First-principles data

According to r2SCAN meta-GGA, ZnPdF₆ [No. 148] has a mean atomic volume of 12.1 A^3/atom. Experimentally, it has a volume of 12.10 Å³/atom (diffraction).

According to PET-OMat-S (machine-learned potential), Sn₂AuNi₃Sb [No. 1] has a mean atomic volume of 17.7 A^3/atom.

According to DFT (PBEsol), ZnPtSr [No. 187] has a mean atomic volume of 22.9 A^3/atom.

According to DFT (PBEsol), ordered Sr₃In₀.₅Al₀.₅ [No. 139] has a mean atomic volume of 41.3 A^3/atom.

At the r2SCAN meta-GGA level, Ti₄SiN₂ [No. 63] shows a mean atomic volume of 12.1 A^3/atom.

According to rMS-RPBEl, InLaMgSiO₆ [No. 82] has a mean atomic volume of 10.8 A^3/atom.

At the r2SCAN meta-GGA level, BiSb₃Te₆ [No. 44] shows a mean atomic volume of 32.5 A^3/atom.

At the MACE-MPA-0 (machine-learned potential) level, Ag₂Y₃La [No. 123] shows a mean atomic volume of 27.8 A^3/atom.